Simulation summary

CsCl-type ruthenium monoaluminide, -1.5% biaxial strain in the (110) plane by HSE06 -> computed bandgap energy 0.00 eV; vs measured: unstrained RuAl (Pm-3m): band gap = 0 eV (metallic, no gap)
Na2LiSbS4 (space group P-42m) by r²SCAN+rVV10 (remark: doubtful) -> orientationally averaged effective hole mass (harmonic average) 3.697 m_e